TiSn$_{3}$S$_{8}$ in R$\bar{3}$m, +1% uniaxial strain along [1-100]; HSE06 hybrid DFT; calculated VBM–CBM gap 1.38 eV
ilmenite CdTiO3 in R-3; DFT (PBE); calculated VBM–CBM gap 2.97 eV; vs measured: CdTiO3 (R-3): band gap 3.98 eV (film, 125.07 nm, UV-Vis transmission)